Relaxed structures from a DFT study of Li on Ti's site in Pb2ZrTiO6 (R3m)

They can include metastable forms and reference structures, such as a clean host or a free molecule. Learned potentials proposed many of the starting structures, and made any amorphous part.

A periodic cell (LiO36Pb12Ti5Zr6, charge -3), relaxed in r2SCAN with forces of up to 0.22 eV/Å left:
60
Lattice="5.7339 -6.621 -4.7477 -2.867 8.2762 -4.7477 5.7339 6.621 4.7477" pbc="T T T"
Pb 2.931 1.616 -9.401
O 4.296 2.468 -7.659
Pb 3.04 4.622 -7.168
Li 2.852 1.66 -6.228
O 5.877 -1.678 -5.3
O 7.116 5.738 -5.255
O 4.239 5.911 -5.307
O 4.401 0.76 -5.246
O 3.032 3.403 -5.24
O 1.316 5.704 -5.195
Pb 5.4 3.018 -4.944
Pb 0.082 3.383 -4.806
Zr 5.666 -0.115 -3.858
Zr 8.535 4.85 -3.935
Zr 2.907 4.997 -3.859
O 7.33 -0.792 -2.876
O 5.789 1.69 -2.89
O 4.462 4.088 -2.871
O -1.213 4.188 -2.91
O 8.701 6.6 -2.916
O 4.328 8.943 -2.91
O 7.184 9.036 -2.935
O 4.205 -0.957 -2.802
O 1.493 3.954 -2.84
O 2.859 6.735 -2.829
O 1.595 9.12 -2.833
O 7.226 3.979 -2.708
Pb 8.298 1.587 -2.54
Pb 2.698 1.725 -2.479
Pb -0.353 6.644 -2.498
Pb 5.914 6.982 -2.45
Ti 2.91 -1.671 -1.489
Ti 8.625 -1.673 -1.485
Ti -0.041 3.302 -1.5
Ti 5.704 3.372 -1.535
Ti 2.836 8.227 -1.5
O 8.588 -0.018 -0.579
O 7.063 2.313 -0.559
O 1.408 2.441 -0.564
O 4.242 2.514 -0.619
O 3.045 9.91 -0.58
O 4.251 12.453 -0.564
O 2.852 -0.025 -0.532
O 10.027 2.56 -0.548
O 7.113 7.307 -0.477
O 4.291 7.385 -0.543
O 1.51 7.493 -0.457
O 5.792 4.849 -0.441
Pb 8.409 5.345 -0.196
Pb 2.784 4.955 -0.058
Pb 5.888 -0.011 -0.046
Zr 2.981 1.637 0.829
Zr 8.619 1.767 0.805
Zr 5.656 6.649 0.889
O 2.697 3.381 1.88
O 4.238 5.599 1.908
O 7.222 5.756 1.893
O 5.739 8.378 1.91
O 8.435 3.368 1.967
Pb 5.891 3.418 2.278

A periodic cell (LiO36Pb12Ti5Zr6, charge -1), relaxed in r2SCAN:
60
Lattice="5.7339 -6.621 -4.7477 -2.867 8.2762 -4.7477 5.7339 6.621 4.7477" pbc="T T T"
O 4.207 2.556 -7.655
Pb 2.893 4.589 -7.268
Li 2.854 1.782 -6.486
O 5.583 -1.523 -5.344
O 7.131 5.673 -5.309
O 2.704 3.494 -5.247
O 4.315 5.904 -5.211
O 1.376 5.96 -5.171
O 2.848 0.692 -4.939
Pb 5.949 3.237 -4.882
Pb 0.321 3.293 -4.902
Pb 2.941 -1.678 -4.821
Pb 8.571 8.255 -4.691
Zr 8.703 4.936 -3.928
Zr 2.993 4.967 -3.889
Zr 5.915 -0.117 -3.817
O 5.518 1.709 -2.971
O 4.208 -0.794 -2.9
O 7.13 3.934 -2.947
O 8.402 6.643 -2.943
O 4.214 8.998 -2.851
O 1.533 9.094 -2.896
O 7.198 9.146 -2.925
O 7.34 -0.864 -2.799
O 4.425 4.177 -2.774
O 1.285 4.261 -2.839
O 2.701 6.74 -2.801
Pb 3.032 1.491 -2.615
Pb 0.281 6.515 -2.601
Pb 8.721 1.831 -2.462
Pb 6.05 6.683 -2.536
Ti 2.883 -1.677 -1.52
Ti 8.616 -1.657 -1.457
Ti 0.037 3.318 -1.516
Ti 5.753 3.369 -1.537
Ti 2.959 8.251 -1.507
O 7.165 2.394 -0.652
O 2.897 0.063 -0.6
O 5.889 4.995 -0.58
O 1.305 7.542 -0.558
O 2.772 9.909 -0.601
O 8.72 -0.038 -0.509
O 10.061 2.5 -0.547
O 4.359 2.641 -0.485
O 1.439 2.723 -0.455
O 4.317 7.474 -0.496
O 7.145 7.563 -0.479
O 4.3 12.452 -0.541
Pb 5.682 -0.064 -0.067
Pb 2.99 4.76 -0.103
Zr 2.882 1.625 0.82
Zr 8.535 1.679 0.846
Zr 5.718 6.604 0.953
O 2.916 3.399 1.892
O 4.302 5.638 1.932
O 7.274 5.755 1.873
O 4.322 10.622 1.929
O 8.641 3.384 1.966
O 5.804 8.381 1.956
Pb 5.6 3.306 2.263

A periodic cell (LiO36Pb12Ti5Zr6, charge +1), relaxed in r2SCAN with forces of up to 0.12 eV/Å left:
60
Lattice="5.7339 -6.621 -4.7477 -2.867 8.2762 -4.7477 5.7339 6.621 4.7477" pbc="T T T"
O 4.086 2.618 -7.834
Pb 2.895 4.719 -7.295
Li 2.912 1.778 -6.443
O 5.763 -1.702 -5.275
O 2.541 3.589 -5.33
O 7.065 5.776 -5.254
O 4.262 5.894 -5.177
O 4.156 0.859 -5.131
O 1.307 6.178 -5.055
Pb 5.933 3.188 -5.048
Pb 0.207 3.338 -4.978
Pb 8.504 8.201 -4.705
O 2.854 0.911 -4.5
Zr 8.642 4.866 -3.898
Zr 2.847 5.02 -3.922
Zr 5.744 -0.055 -3.825
O 0.603 1.696 -3.061
O 6.904 3.906 -3.022
O 1.116 4.33 -2.956
O 4.21 -1.066 -2.903
O 1.342 8.907 -2.922
O 4.073 9.082 -2.877
O 7.261 -0.782 -2.783
O 8.326 6.488 -2.791
Pb 5.985 6.595 -2.798
O 6.992 8.846 -2.817
O 3.98 3.856 -2.655
O 5.279 1.575 -2.624
O 2.696 6.643 -2.585
Pb 0.23 6.661 -2.614
Pb 2.909 1.838 -2.476
Pb 8.618 1.602 -2.438
Ti 2.888 -1.636 -1.587
Ti -0.01 3.397 -1.579
Ti 8.532 -1.672 -1.485
Ti 5.743 3.355 -1.497
Ti 2.969 8.248 -1.533
O 2.901 0.273 -0.897
O 1.71 2.727 -0.797
O 5.905 5.119 -0.698
O 7.213 2.521 -0.639
O 2.639 9.942 -0.643
O 8.566 0 -0.54
O 10.221 2.33 -0.526
O 4.354 7.589 -0.46
O 4.278 12.433 -0.478
O 1.263 7.6 -0.428
O 4.468 2.694 -0.271
Pb 5.618 0.068 -0.211
Pb 2.82 4.888 -0.2
Pb 8.616 4.947 -0.077
Zr 2.875 1.717 0.821
Zr 8.56 1.619 0.873
Zr 5.669 6.534 0.892
O 7.187 5.526 1.81
O 2.746 3.438 1.914
O 8.643 3.28 2.049
O 4.265 5.785 1.969
O 4.246 10.436 1.958
Pb 5.766 3.362 2.301

A periodic cell (LiO36Pb12Ti5Zr6, charge -2, atomic moments summing to 0.9 μB), relaxed in r2SCAN with forces of up to 0.23 eV/Å left:
60
Lattice="5.7339 -6.621 -4.7477 -2.867 8.2762 -4.7477 5.7339 6.621 4.7477" pbc="T T T"
Pb 2.939 1.624 -9.393
O 4.295 2.48 -7.661
Pb 3.074 4.616 -7.181
Li 2.845 1.651 -6.227
O 5.889 -1.661 -5.308
O 3.074 3.414 -5.255
O 7.116 5.729 -5.266
O 4.226 5.943 -5.3
O 4.408 0.773 -5.243
O 1.312 5.694 -5.19
Pb 5.396 2.991 -4.928
Pb 0.04 3.4 -4.798
Zr 5.669 -0.121 -3.855
Zr 8.52 4.863 -3.933
Zr 2.898 5.002 -3.849
O 7.334 -0.773 -2.87
O 5.762 1.697 -2.885
O 4.472 4.107 -2.872
O -1.207 4.228 -2.907
O 8.699 6.62 -2.915
O 4.35 8.913 -2.915
O 7.195 9.048 -2.932
O 4.206 -0.962 -2.802
O 1.495 3.951 -2.837
O 2.827 6.744 -2.829
O 1.616 9.151 -2.818
O 7.227 3.976 -2.709
Pb 8.314 1.593 -2.542
Pb 2.702 1.71 -2.473
Pb -0.357 6.609 -2.473
Pb 5.91 7.006 -2.44
Ti 2.921 -1.667 -1.478
Ti 8.623 -1.662 -1.485
Ti -0.032 3.298 -1.494
Ti 5.705 3.376 -1.534
Ti 2.838 8.241 -1.496
O 8.607 -0.012 -0.581
O 7.057 2.308 -0.561
O 1.394 2.43 -0.561
O 4.223 2.547 -0.618
O 4.294 7.378 -0.557
O 3.095 9.925 -0.575
O 4.249 12.481 -0.554
O 2.873 -0.018 -0.522
O 10.018 2.587 -0.542
O 7.114 7.316 -0.474
O 5.814 4.848 -0.432
O 1.514 7.53 -0.441
Pb 8.396 5.322 -0.196
Pb 2.795 4.949 -0.065
Pb 5.92 -0.016 -0.043
Zr 3.006 1.638 0.833
Zr 8.62 1.778 0.8
Zr 5.655 6.66 0.892
O 2.666 3.382 1.886
O 4.24 5.584 1.899
O 7.218 5.776 1.905
O 5.7 8.389 1.91
O 8.409 3.373 1.975
Pb 5.898 3.455 2.282

A periodic cell (LiO36Pb12Ti5Zr6, atomic moments summing to 0.9 μB), relaxed in r2SCAN with forces of up to 0.51 eV/Å left:
60
Lattice="5.7339 -6.621 -4.7477 -2.867 8.2762 -4.7477 5.7339 6.621 4.7477" pbc="T T T"
O 4.222 2.537 -7.649
Pb 2.871 4.587 -7.243
Li 2.845 1.785 -6.532
O 5.583 -1.529 -5.336
O 7.131 5.665 -5.305
O 2.716 3.456 -5.225
O 1.38 5.927 -5.212
O 4.327 5.892 -5.195
O 2.763 0.666 -4.966
Pb 5.95 3.241 -4.885
Pb 0.259 3.345 -4.847
Pb 2.807 8.186 -4.804
Pb 2.976 -1.767 -4.74
Pb 8.559 8.268 -4.691
Zr 2.99 4.949 -3.893
Zr 8.689 4.957 -3.925
Zr 5.933 -0.111 -3.813
O 5.546 1.716 -2.954
O 8.382 6.666 -2.958
O 4.2 -0.757 -2.931
O 7.127 3.95 -2.945
O 1.543 9.113 -2.891
O 7.219 9.191 -2.936
O 7.339 -0.885 -2.787
O 4.437 4.208 -2.761
O 1.276 4.281 -2.833
O 2.7 6.748 -2.821
O 4.225 9 -2.831
Pb 0.274 6.522 -2.581
Pb 5.979 6.626 -2.593
Pb 3.082 1.483 -2.528
Pb 8.712 1.857 -2.483
Ti 2.862 -1.675 -1.518
Ti 8.614 -1.661 -1.454
Ti 0.043 3.325 -1.517
Ti 5.769 3.382 -1.535
Ti 2.964 8.244 -1.498
O 2.932 0.074 -0.615
O 7.19 2.44 -0.638
O 10.042 2.526 -0.569
O 5.916 5.012 -0.575
O 1.313 7.526 -0.562
O 2.781 9.9 -0.587
O 8.714 -0.047 -0.485
O 4.347 2.64 -0.514
O 1.448 2.713 -0.47
O 4.326 7.46 -0.499
O 7.155 7.539 -0.512
O 4.328 12.442 -0.538
Pb 2.98 4.76 -0.111
Zr 2.876 1.63 0.841
Zr 8.527 1.638 0.838
Zr 5.697 6.59 0.974
O 2.948 3.402 1.887
O 8.652 3.428 1.89
O 7.284 5.771 1.877
O 5.827 8.395 1.924
O 4.327 10.625 1.904
O 4.294 5.654 1.958
Pb 5.559 3.259 2.251

A periodic cell (LiO36Pb12Ti5Zr6, charge +2, atomic moments summing to 0.9 μB), relaxed in r2SCAN with forces of up to 0.17 eV/Å left:
60
Lattice="5.7339 -6.621 -4.7477 -2.867 8.2762 -4.7477 5.7339 6.621 4.7477" pbc="T T T"
O 4.084 2.601 -7.846
Pb 2.897 4.711 -7.286
Li 2.858 1.8 -6.546
O 5.671 -1.623 -5.312
O 2.547 3.54 -5.329
O 7.078 5.765 -5.232
O 4.11 0.956 -5.142
O 4.286 5.876 -5.136
O 1.336 6.157 -5.102
Pb 5.974 3.216 -5.031
Pb 0.191 3.339 -4.973
Pb 8.534 8.22 -4.758
O 2.902 1.069 -4.592
Zr 8.661 4.897 -3.899
Zr 2.834 5.009 -3.923
Zr 5.787 -0.07 -3.792
O 0.679 1.69 -3.081
O 6.901 3.902 -3.011
O 1.091 4.346 -2.96
O 4.189 -1.046 -2.947
O 1.368 8.904 -2.908
O 4.078 9.067 -2.865
O 8.347 6.483 -2.76
Pb 6.001 6.588 -2.791
O 7.004 8.849 -2.821
O 7.24 -0.817 -2.746
O 5.254 1.566 -2.605
O 3.935 3.833 -2.635
O 2.709 6.627 -2.579
Pb 0.234 6.665 -2.645
Pb 8.628 1.613 -2.448
Pb 2.895 1.856 -2.383
Ti 2.89 -1.646 -1.623
Ti -0.021 3.442 -1.567
Ti 8.553 -1.692 -1.461
Ti 5.737 3.336 -1.496
Ti 2.961 8.236 -1.527
O 2.881 0.267 -0.871
O 1.658 2.774 -0.73
O 5.857 5.106 -0.698
O 7.203 2.525 -0.631
O 2.644 9.953 -0.648
O 8.554 -0.011 -0.536
O 10.195 2.362 -0.533
O 4.288 12.453 -0.486
O 1.273 7.602 -0.404
O 4.348 7.595 -0.438
O 4.437 2.707 -0.267
Pb 5.641 0.023 -0.213
Pb 2.897 4.89 -0.209
Pb 8.616 4.782 -0.093
Zr 8.552 1.573 0.874
Zr 2.886 1.72 0.861
Zr 5.671 6.52 0.89
O 7.225 5.558 1.767
O 4.241 10.408 1.937
O 8.62 3.294 2.01
O 2.759 3.418 1.967
O 4.265 5.771 1.976
Pb 5.755 3.314 2.286

A periodic cell (LiO36Pb12Ti5Zr6, charge +3), relaxed in r2SCAN with forces of up to 0.12 eV/Å left:
60
Lattice="5.7339 -6.621 -4.7477 -2.867 8.2762 -4.7477 5.7339 6.621 4.7477" pbc="T T T"
O 1.64 2.783 -7.736
O 4.475 2.215 -7.575
Pb 2.851 4.769 -7.185
Li 2.811 1.614 -6.205
O 7.077 5.532 -5.43
O 4.061 0.002 -5.254
O 1.371 5.706 -5.226
O 4.293 6.097 -5.213
O 3.182 3.435 -5.06
Pb 5.606 3.373 -5.005
Pb 2.92 -1.709 -4.597
Pb 8.55 8.229 -4.647
Zr 8.573 4.846 -3.932
Zr 5.735 -0.005 -3.842
Zr 2.884 5.008 -3.816
O 7.827 6.551 -2.979
O 1.722 -0.663 -2.876
O 7.436 -0.609 -2.875
O 7.216 3.722 -2.894
O 2.473 6.832 -2.895
O 1.716 9.364 -2.858
O 4.375 -1.138 -2.826
O 5.345 1.797 -2.825
O 1.51 3.925 -2.75
O -1.268 4.324 -2.822
O 4.733 4.81 -2.752
O 4.606 8.492 -2.751
Pb 2.864 1.697 -2.55
Pb 8.666 1.689 -2.525
Pb -0.152 6.575 -2.512
Pb 5.79 6.633 -2.25
Ti 5.875 3.301 -1.576
Ti 2.67 8.228 -1.567
Ti 0.1 3.336 -1.504
Ti 2.889 -1.643 -1.411
Ti 8.615 -1.63 -1.442
O 3.168 0.075 -0.59
O 8.917 0.075 -0.603
O 4.07 3.164 -0.596
O 3.971 6.75 -0.55
O 6.596 7.71 -0.582
O 1.232 2.273 -0.486
O 6.938 2.259 -0.508
O 9.816 3.093 -0.469
O 6.501 4.98 -0.543
O 1.195 7.731 -0.549
O 3.186 9.798 -0.544
O 0.694 4.957 -0.447
O 4.275 12.604 -0.448
Pb 5.71 -0.136 -0.162
Pb 5.764 9.984 -0.166
Pb 2.864 4.94 0.125
Zr 2.834 1.625 0.841
Zr 8.565 1.587 0.879
Zr 5.772 6.651 0.979
O 2.605 3.457 1.816
O 4.338 5.449 1.79
O 8.346 3.425 1.879
O 5.5 8.367 2.013
Pb 5.673 3.328 2.196

A periodic cell (LiO36Pb12Ti5Zr6, charge +1), relaxed in r2SCAN with forces of up to 0.12 eV/Å left:
60
Lattice="5.7339 -6.621 -4.7477 -2.867 8.2762 -4.7477 5.7339 6.621 4.7477" pbc="T T T"
O 3.665 -0.008 -7.799
O 3.849 3.232 -7.73
Pb 2.838 4.956 -6.943
Li 2.854 1.723 -6.184
O 5.434 -1.632 -5.403
O 1.658 6.14 -5.39
O 4.617 0.99 -5.341
O 4.402 5.571 -5.306
O 2.547 3.54 -5.203
O 7.251 6.041 -5.173
Pb 0.139 3.316 -4.974
Pb 5.691 3.211 -4.89
Pb 8.584 8.282 -4.719
Zr 5.679 -0.047 -3.837
Zr 2.922 5.063 -3.791
O 7.013 8.651 -3.021
O 6.871 -1.507 -2.891
O 4.014 -0.628 -2.916
O 0.337 1.812 -2.908
O 1.048 4.794 -2.912
O 3.128 6.868 -2.892
O 3.567 -3.355 -2.814
O 5.967 1.694 -2.829
O 4.231 3.939 -2.75
O 7.086 4.324 -2.765
O 0.943 8.55 -2.798
O 4.068 9.343 -2.824
Pb 2.885 1.692 -2.54
Pb 8.564 1.664 -2.522
Pb 5.896 6.634 -2.482
Pb -0.043 6.639 -2.256
Ti 8.689 -1.693 -1.482
Ti 2.851 -1.588 -1.527
Ti -0.079 3.27 -1.544
Ti 5.745 3.339 -1.458
Ti 2.94 8.21 -1.477
O 1.578 2.747 -0.703
O 4.507 12.112 -0.702
O 2.623 -0.008 -0.578
O 8.292 -0.028 -0.63
O 10.171 2.26 -0.6
O 2.554 9.887 -0.591
O 4.415 2.286 -0.491
O 7.248 2.66 -0.498
O 1.599 7.133 -0.535
O 7.161 7.103 -0.52
O 4.345 7.61 -0.483
O 5.498 4.858 -0.417
Pb 8.534 5.117 -0.241
Pb 5.737 0.026 -0.149
Pb 2.878 4.947 -0.104
Zr 8.614 1.623 0.842
Zr 2.804 1.729 0.809
Zr 2.951 11.475 0.786
Zr 5.765 6.628 0.891
O 4.255 10.383 1.841
O 7.146 5.455 1.876
O 3.999 5.927 1.899
O 3.232 3.326 1.958
Pb 5.775 3.305 2.148

A periodic cell (LiO36Pb12Ti5Zr6, charge +1), relaxed in HSE06:
60
Lattice="5.7339 -6.621 -4.7477 -2.867 8.2762 -4.7477 5.7339 6.621 4.7477" pbc="T T T"
O 4.097 2.627 -7.85
Pb 2.898 4.724 -7.279
Li 2.938 1.799 -6.412
O 5.76 -1.707 -5.278
O 2.533 3.613 -5.337
O 7.045 5.763 -5.276
O 4.266 5.887 -5.18
O 4.156 0.864 -5.098
O 1.289 6.167 -5.094
Pb 5.949 3.175 -5.016
Pb 0.217 3.336 -4.929
Pb 8.516 8.21 -4.678
O 2.884 0.94 -4.47
Zr 8.649 4.849 -3.902
Zr 2.843 5.017 -3.911
Zr 5.738 -0.044 -3.798
O 0.618 1.684 -3.107
O 6.908 3.91 -3.022
O 1.109 4.345 -2.969
O 4.204 -1.074 -2.917
O 1.334 8.926 -2.95
O 7.011 8.856 -2.851
O 4.083 9.071 -2.872
O 7.255 -0.795 -2.79
O 8.322 6.479 -2.832
Pb 6.019 6.586 -2.806
O 3.947 3.812 -2.688
O 5.295 1.57 -2.618
Pb 0.258 6.683 -2.585
O 2.693 6.671 -2.628
Pb 2.915 1.836 -2.468
Pb 8.626 1.616 -2.395
Ti 2.892 -1.645 -1.582
Ti -0.018 3.421 -1.563
Ti 8.523 -1.672 -1.468
Ti 5.749 3.343 -1.474
Ti 2.986 8.241 -1.517
O 2.9 0.281 -0.923
O 1.706 2.727 -0.826
O 5.876 5.103 -0.707
O 10.212 2.34 -0.562
O 7.204 2.522 -0.632
O 2.649 9.927 -0.645
O 8.551 -0.009 -0.54
O 4.325 7.569 -0.47
O 4.263 12.428 -0.5
O 1.262 7.583 -0.445
O 4.464 2.693 -0.299
Pb 5.623 0.058 -0.16
Pb 2.81 4.892 -0.136
Pb 8.618 4.95 -0.034
Zr 2.872 1.733 0.812
Zr 8.548 1.613 0.893
Zr 5.671 6.52 0.892
O 7.175 5.518 1.795
O 2.737 3.445 1.891
O 4.258 10.449 1.947
O 8.633 3.291 2.022
O 4.257 5.787 1.958
Pb 5.771 3.369 2.329

A periodic cell (LiO36Pb12Ti5Zr6, charge -1), relaxed in HSE06 with forces of up to 0.15 eV/Å left:
60
Lattice="5.7339 -6.621 -4.7477 -2.867 8.2762 -4.7477 5.7339 6.621 4.7477" pbc="T T T"
O 4.202 2.569 -7.673
Pb 2.891 4.594 -7.236
Li 2.845 1.796 -6.474
O 5.616 -1.537 -5.341
O 7.139 5.686 -5.342
O 2.69 3.513 -5.244
O 4.337 5.882 -5.218
O 1.37 5.965 -5.201
O 2.811 0.704 -4.956
Pb 2.939 -1.662 -4.781
Pb 5.939 3.227 -4.834
Pb 0.324 3.31 -4.849
Pb 2.814 8.226 -4.772
Pb 8.571 8.256 -4.659
Zr 8.707 4.928 -3.931
Zr 3.008 4.965 -3.881
Zr 5.933 -0.127 -3.815
O 5.539 1.696 -2.995
O 7.122 3.959 -2.957
O 8.386 6.631 -2.977
O 4.21 -0.788 -2.928
O 4.206 9.01 -2.862
O 1.525 9.091 -2.912
O 7.188 9.15 -2.942
O 7.339 -0.887 -2.798
O 4.429 4.149 -2.796
O 1.287 4.278 -2.849
O 2.71 6.745 -2.82
Pb 3.053 1.466 -2.607
Pb 0.303 6.505 -2.563
Pb 6.075 6.676 -2.527
Pb 8.726 1.842 -2.428
Ti 2.883 -1.685 -1.502
Ti 0.042 3.308 -1.503
Ti 5.748 3.378 -1.513
Ti 2.973 8.251 -1.493
Ti 8.615 -1.648 -1.443
O 7.166 2.422 -0.652
O 2.893 0.052 -0.61
O 10.062 2.503 -0.562
O 5.853 4.984 -0.582
O 1.331 7.527 -0.564
O 2.78 9.903 -0.608
O 4.31 12.441 -0.555
O 8.693 -0.043 -0.518
O 4.365 2.625 -0.51
O 1.43 2.699 -0.489
O 4.308 7.484 -0.51
O 7.137 7.545 -0.478
Pb 3.002 4.757 -0.061
Zr 2.882 1.62 0.822
Zr 8.528 1.687 0.857
Zr 5.715 6.612 0.963
O 2.925 3.396 1.857
O 4.289 5.659 1.917
O 7.265 5.763 1.859
O 5.789 8.39 1.938
O 4.324 10.629 1.92
O 8.631 3.388 1.951
Pb 5.588 3.302 2.285

A periodic cell (LiO36Pb12Ti5Zr6, charge -2, net moment 1 μB), relaxed in HSE06 with forces of up to 0.11 eV/Å left:
60
Lattice="5.7339 -6.621 -4.7477 -2.867 8.2762 -4.7477 5.7339 6.621 4.7477" pbc="T T T"
Pb 2.933 1.622 -9.341
O 4.3 2.485 -7.683
Pb 3.098 4.635 -7.155
Li 2.84 1.654 -6.194
O 5.852 -1.67 -5.32
O 3.103 3.431 -5.261
O 7.127 5.748 -5.286
O 4.251 5.934 -5.305
O 4.422 0.769 -5.245
O 1.334 5.722 -5.211
Pb 5.395 2.983 -4.868
Pb 0.03 3.422 -4.746
Pb 3.048 8.265 -4.745
Zr 8.509 4.851 -3.937
Zr 5.666 -0.134 -3.844
Zr 2.906 5.007 -3.839
O 7.324 -0.797 -2.883
O 5.762 1.689 -2.905
O 1.478 3.971 -2.871
O 4.448 4.077 -2.872
O -1.234 4.203 -2.915
O 8.707 6.609 -2.941
O 4.337 8.948 -2.933
O 7.183 9.043 -2.949
O 4.199 -0.954 -2.81
O 2.856 6.746 -2.844
O 1.605 9.118 -2.839
O 7.198 3.982 -2.747
Pb 8.307 1.594 -2.517
Pb -0.364 6.608 -2.452
Pb 2.707 1.722 -2.434
Pb 5.903 7.019 -2.418
Ti 2.935 -1.667 -1.463
Ti 8.63 -1.654 -1.471
Ti -0.038 3.294 -1.482
Ti 5.703 3.383 -1.521
Ti 2.828 8.236 -1.479
O 8.611 -0.015 -0.601
O 7.08 2.34 -0.587
O 1.404 2.451 -0.592
O 4.245 2.519 -0.62
O 10.035 2.566 -0.557
O 4.295 7.397 -0.566
O 3.047 9.914 -0.58
O 4.271 12.449 -0.58
O 2.873 -0.022 -0.541
O 5.782 4.841 -0.457
O 7.101 7.294 -0.483
O 1.526 7.509 -0.469
Pb 8.377 5.321 -0.143
Pb 2.802 4.955 -0.011
Zr 3.013 1.636 0.84
Zr 8.617 1.788 0.806
Zr 5.651 6.672 0.899
O 2.695 3.376 1.874
O 4.231 5.603 1.884
O 7.205 5.764 1.882
O 5.7 8.394 1.897
O 8.442 3.38 1.953
Pb 5.92 3.461 2.3

A periodic cell (LiO36Pb12Ti5Zr6, charge -3), relaxed in HSE06:
60
Lattice="5.7339 -6.621 -4.7477 -2.867 8.2762 -4.7477 5.7339 6.621 4.7477" pbc="T T T"
Pb 2.921 1.616 -9.364
O 4.299 2.475 -7.683
Pb 3.041 4.632 -7.148
Li 2.845 1.664 -6.196
O 5.844 -1.687 -5.312
O 7.128 5.751 -5.28
O 4.265 5.896 -5.311
O 4.416 0.759 -5.248
O 3.049 3.425 -5.245
O 1.339 5.732 -5.22
Pb 5.412 3.021 -4.893
Pb 0.069 3.399 -4.752
Pb 3.016 8.266 -4.745
Zr 8.527 4.843 -3.929
Zr 5.662 -0.123 -3.85
Zr 2.913 4.998 -3.842
O 7.319 -0.814 -2.89
O 5.794 1.678 -2.902
O 1.475 3.975 -2.87
O 4.443 4.065 -2.87
O 8.706 6.592 -2.939
O 4.314 8.975 -2.928
O 7.169 9.035 -2.95
O 4.196 -0.947 -2.813
O 2.877 6.741 -2.846
O 1.579 9.094 -2.847
O 7.201 3.988 -2.741
Pb 8.287 1.585 -2.516
Pb -0.358 6.642 -2.465
Pb 2.702 1.736 -2.439
Pb 5.912 6.992 -2.435
Ti 2.924 -1.67 -1.477
Ti 8.63 -1.668 -1.471
Ti -0.046 3.301 -1.484
Ti 5.701 3.376 -1.52
Ti 2.831 8.224 -1.484
O 8.59 -0.024 -0.6
O 7.083 2.341 -0.586
O 1.419 2.456 -0.595
O 4.261 2.49 -0.625
O 10.043 2.546 -0.56
O 4.3 7.405 -0.56
O 3.009 9.902 -0.586
O 4.274 12.428 -0.586
O 2.857 -0.031 -0.549
O 5.769 4.838 -0.462
O 7.104 7.281 -0.487
O 1.529 7.474 -0.482
Pb 8.397 5.336 -0.155
Pb 2.791 4.954 -0.005
Zr 2.985 1.639 0.837
Zr 8.613 1.774 0.806
Zr 5.652 6.659 0.898
O 4.497 10.787 1.828
O 2.726 3.377 1.868
O 8.461 3.371 1.948
O 4.227 5.615 1.888
O 7.21 5.748 1.873
O 5.737 8.381 1.896
Pb 5.911 3.423 2.298

A periodic cell (LiO36Pb12Ti5Zr6, charge -2, net moment 1 μB), relaxed in HSE06 with forces of up to 0.10 eV/Å left:
60
Lattice="5.7339 -6.621 -4.7477 -2.867 8.2762 -4.7477 5.7339 6.621 4.7477" pbc="T T T"
Pb 3.057 1.459 -9.206
O 4.328 2.417 -7.69
Pb 3.093 4.674 -7.182
Li 2.855 1.655 -6.177
O 5.846 -1.678 -5.331
O 3.032 3.44 -5.28
O 4.215 5.926 -5.328
O 4.395 0.736 -5.216
O 1.26 5.753 -5.154
O 7.073 5.756 -5.225
Pb 5.396 3.007 -4.898
Pb 3.058 8.242 -4.762
Pb 0.089 3.338 -4.747
Zr 8.514 4.804 -3.928
Zr 2.899 4.978 -3.853
Zr 5.672 -0.114 -3.833
O 7.243 8.976 -3.108
O -1.219 4.175 -2.961
O 7.344 -0.831 -2.927
O 5.8 1.669 -2.876
O 4.452 4.062 -2.899
O 8.694 6.544 -2.863
O 4.377 8.915 -2.914
O 1.617 9.098 -2.855
O 4.242 -0.98 -2.761
O 1.48 3.962 -2.85
O 2.877 6.718 -2.83
O 7.208 3.973 -2.72
Pb 8.318 1.573 -2.503
Pb 5.825 6.934 -2.466
Pb 2.694 1.707 -2.428
Pb -0.229 6.54 -2.415
Ti 8.627 -1.666 -1.464
Ti 2.966 -1.65 -1.517
Ti -0.052 3.268 -1.475
Ti 5.696 3.372 -1.528
Ti 2.833 8.228 -1.491
O 2.833 0.01 -0.582
O 8.542 -0.003 -0.639
O 1.368 2.425 -0.571
O 4.234 2.514 -0.63
O 9.98 2.592 -0.586
O 3.045 9.925 -0.6
O 4.115 12.663 -0.57
O 7.066 2.359 -0.54
O 5.744 4.856 -0.496
O 7.066 7.315 -0.529
O 4.263 7.379 -0.537
O 1.503 7.482 -0.512
Pb 8.399 5.42 -0.284
Pb 2.803 4.966 -0.027
Zr 3.026 1.634 0.833
Zr 8.595 1.798 0.798
Zr 5.657 6.648 0.889
O 7.243 5.743 1.811
O 2.711 3.345 1.897
O 4.263 5.576 1.913
O 5.722 8.367 1.901
O 8.443 3.314 2.075
Pb 5.886 3.496 2.27
